Formula, Symmetry, Case, lab value, Theory, Result
chalcopyrite zinc silicon nitride, -, +1% equibiaxial strain in (110), -, DFT-HSE06, lattice constant a 4.457 Å; c 8.371 Å; density 4.853 g cm⁻³; mean nearest-neighbour distance 1.824 Å; minimum distance from Si to its nearest neighbors 1.750 Å; maximum first-shell Si–neighbour separation r_max 1.754 Å
PdCuZnAl, "F-43m, cubic", -, -, DFT-r2SCAN, lattice constant a 5.992 Å; density 8.100 g cm⁻³; mean nearest-neighbour distance 2.595 Å
Cs2Na2HgAs2, "R-3m, rhombohedral", -, -, DFT-HSE06, lattice constant a 5.459 Å; c 31.76 Å; density 4.025 g cm⁻³; mean nearest-neighbour distance 2.993 Å
silver phosphate, "P-3m1, trigonal", -, Ag3PO4 (P-43n): density 6.37 g/cm³, DFT-HSE06, lattice constant a 6.833 Å; c 5.748 Å; density 5.981 g cm⁻³; mean nearest-neighbour distance 1.812 Å; minimum distance from Ag to its nearest neighbors 2.261 Å; maximum first-shell Ag–neighbour separation r_max 2.675 Å
Zn2GeSiSb3As, "P1, triclinic", -, -, DFT-HSE06, lattice constant a 5.987 Å; b-axis length 6.014 Å; c 7.237 Å; density 5.253 g cm⁻³; mean nearest-neighbour distance 2.498 Å
L12 NbIr3, -, -, "a = 3.89 Å (diffraction), density 18.8 g/cm³ (L12)", DFT-r2SCAN, lattice constant a 3.904 Å; density 18.69 g cm⁻³; mean nearest-neighbour distance 2.760 Å
MoAlB4, "P6/mmm, hexagonal", -1.6% uniaxial deformation along [1-100], -, DFT-PBEsol, lattice constant a 2.937 Å; c 6.719 Å; density 5.444 g cm⁻³; mean nearest-neighbour distance 1.924 Å; minimum distance from B to its nearest neighbors 1.697 Å; maximum first-shell B–neighbour separation r_max 1.708 Å
C54 titanium digermanide, "Fddd, orthorhombic", -1% uniaxial deformation along [001], "TiGe2 (Fddd): a = 8.618, b = 5.037, c = 8.796 Å (powder XRD, on the paper's own axes); unstrained TiGe2 (TiSi2 type, Fddd): density 6.69 g/cm³ (X-ray)", DFT-r2SCAN, lattice constant a 5.062 Å; b-axis length 8.638 Å; c 8.645 Å; density 6.787 g cm⁻³; mean nearest-neighbour distance 2.600 Å; minimum distance from Ti to its nearest neighbors 2.600 Å
ilmenite-type zinc metatitanate, "R-3, rhombohedral", +1.2% equibiaxial strain in (0001), "unstrained ZnTiO3 (R-3): density 5.12 g/cm³ (298 K); unstrained ZnTiO3 (ecandrewsite (ilmenite type), R-3): a = 5.077, c = 13.92 Å (powder)", DFT-r2SCAN, lattice constant a 5.132 Å; c 13.74 Å; density 5.127 g cm⁻³; mean nearest-neighbour distance 1.911 Å; minimum distance from Zn to its nearest neighbors 2.030 Å; maximum first-shell Zn–neighbour separation r_max 2.246 Å
Na2AuCoO4, Cm, -, -, DFT-HSE06, lattice constant a 5.641 Å; b-axis length 3.673 Å; c 11.07 Å; density 5.295 g cm⁻³; mean nearest-neighbour distance 1.977 Å; minimum distance from Na to its nearest neighbors 2.315 Å
Ti3Ru, "Cmcm, orthorhombic", -, -, DFT-r2SCAN, lattice constant a 6.453 Å; b-axis length 8.957 Å; c 4.315 Å; density 6.517 g cm⁻³; mean nearest-neighbour distance 2.642 Å
La2CuLiSi2, "Amm2, orthorhombic", -, -, DFT-r2SCAN, lattice constant a 8.075 Å; b-axis length 4.373 Å; c 7.573 Å; density 5.023 g cm⁻³; mean nearest-neighbour distance 2.755 Å; average nearest-neighbor distance around Li (CN = 3) 2.525 Å
W3VSi2C6, "P3m1, trigonal", under 2.5 GPa pressure, -, DFT-r2SCAN, lattice constant a 3.100 Å; c 16.77 Å; density 8.697 g cm⁻³; mean nearest-neighbour distance 1.939 Å; minimum distance from Si to its nearest neighbors 1.873 Å; maximum first-shell Si–neighbour separation r_max 1.948 Å
RbK2LaBr6, R3, -, -, DFT-r2SCAN, lattice constant a 8.217 Å; c 21.43 Å; density 3.109 g cm⁻³; mean nearest-neighbour distance 3.062 Å; minimum distance from Rb to its nearest neighbors 3.360 Å; maximum first-shell Rb–neighbour separation r_max 3.499 Å
Sc3NiCu2, "Cmmm, orthorhombic", under 2 GPa pressure, -, DFT-r2SCAN, lattice constant a 4.514 Å; b-axis length 13.49 Å; c 3.188 Å; density 5.487 g cm⁻³; mean nearest-neighbour distance 2.733 Å; minimum distance from Ni to its nearest neighbors 2.710 Å
rock-salt indium arsenide, "Fm-3m, cubic", -, "InAs (zincblende, F-43m): density 5.67 g/cm³ (300 K)", DFT-PBEsol, lattice constant a 5.647 Å; density 6.999 g cm⁻³; mean nearest-neighbour distance 2.823 Å; average nearest-neighbor distance around As (CN = 6) 2.823 Å
Sr2NiCuP2, "P-6m2, hexagonal", -, -, DFT-r2SCAN, lattice constant a 3.991 Å; c 8.810 Å; density 4.912 g cm⁻³; mean nearest-neighbour distance 2.592 Å
InAl4P3As2, "Imm2, orthorhombic", -, -, DFT-HSE06, lattice constant a 3.987 Å; b-axis length 19.93 Å; c 5.642 Å; density 3.449 g cm⁻³; mean nearest-neighbour distance 2.400 Å; minimum distance from Al to its nearest neighbors 2.364 Å
Al2BP3, Imm2, +0.75% biaxial strain in the (001) plane, -, DFT-PBEsol, lattice constant a 3.611 Å; b-axis length 11.02 Å; c 5.216 Å; density 2.523 g cm⁻³; mean nearest-neighbour distance 2.119 Å; minimum distance from Al to its nearest neighbors 2.335 Å
In2NP, "P3m1, trigonal", under 1.5 GPa pressure, -, DFT-r2SCAN, lattice constant a 3.823 Å; c 18.97 Å; density 5.700 g cm⁻³; mean nearest-neighbour distance 2.277 Å; minimum distance from N to its nearest neighbors 2.149 Å; maximum first-shell N–neighbour separation r_max 2.279 Å
WNi2, Immm, +2% biaxial strain in the (001) plane, -, DFT-r2SCAN, lattice constant a 2.685 Å; b-axis length 3.678 Å; c 7.555 Å; density 13.41 g cm⁻³; mean nearest-neighbour distance 2.503 Å; minimum distance from Ni to its nearest neighbors 2.503 Å
Nb2PtAu, "Cmmm, orthorhombic", -, -, DFT-r2SCAN, lattice constant a 5.647 Å; b-axis length 8.357 Å; c 2.832 Å; density 14.36 g cm⁻³; mean nearest-neighbour distance 2.824 Å
BeGeN2, I-42d, +1.6% biaxial strain in the (001) plane, -, DFT-r2SCAN, lattice constant a 4.249 Å; c 8.332 Å; density 4.841 g cm⁻³; mean nearest-neighbour distance 1.809 Å; minimum distance from N to its nearest neighbors 1.789 Å; maximum first-shell N–neighbour separation r_max 1.869 Å
Pb2MgSnTe4, R3m, -, -, DFT-HSE06, lattice constant a 4.482 Å; c 43.97 Å; density 6.955 g cm⁻³; mean nearest-neighbour distance 3.135 Å; minimum distance from Te to its nearest neighbors 3.009 Å; maximum first-shell Te–neighbour separation r_max 3.279 Å
Cu2Ga2Te3S, "C2, monoclinic", -, -, DFT-PBEsol, "lattice constant a 12.87 Å; b-axis length 5.816 Å; c 5.803 Å; density 5.801 g cm⁻³; mean nearest-neighbour distance 2.388 Å; ∠(a, c) of the conventional cell 116.1 deg"
SnSi4C, Cm, -, -, DFT-r2SCAN, lattice constant a 6.494 Å; b-axis length 3.750 Å; c 9.248 Å; density 3.584 g cm⁻³; mean nearest-neighbour distance 2.172 Å; average C nearest-neighbor distance 1.897 Å
YPd2ZnGa2, "P-3m1, trigonal", -, -, DFT-r2SCAN, lattice constant a 4.261 Å; c 6.713 Å; density 7.969 g cm⁻³; mean nearest-neighbour distance 2.630 Å
Ti2TaVC4, P2/m, -, -, DFT-PBEsol, "lattice constant a 5.245 Å; b-axis length 3.040 Å; c 5.264 Å; density 7.881 g cm⁻³; mean nearest-neighbour distance 2.133 Å; ∠(a, c) of the conventional cell 109.4 deg"
Hf2ZrTi3N6, "C2/m, monoclinic", +1.6% uniaxial deformation along [100], -, DFT-r2SCAN, lattice constant a 5.498 Å; b-axis length 9.342 Å; c 5.344 Å; density 8.697 g cm⁻³; mean nearest-neighbour distance 2.176 Å; minimum distance from Hf to its nearest neighbors 2.224 Å
hexagonal gallium telluride, -, +2.4% uniaxial deformation along [1-100], "unstrained GaTe (hexagonal, layered, P63/mmc): a = 4.02, c = 16.71 Å; unstrained GaTe (monoclinic, C2/m): density 5.44 g/cm³", r2SCAN+D3(BJ), lattice constant a 4.137 Å; c 16.92 Å; density 5.304 g cm⁻³; mean nearest-neighbour distance 2.548 Å; minimum distance from Te to its nearest neighbors 2.669 Å; maximum first-shell Te–neighbour separation r_max 2.688 Å
PdPtNi2GeSi, "P4mm, tetragonal", -, -, DFT-r2SCAN, lattice constant a 3.577 Å; c 6.120 Å; density 11.02 g cm⁻³; mean nearest-neighbour distance 2.345 Å; average nearest-neighbor distance around Pd (CN = 13) 2.833 Å
ScMoV4, "F-43m, cubic", -, -, DFT-r2SCAN, lattice constant a 7.130 Å; density 6.316 g cm⁻³; mean nearest-neighbour distance 2.660 Å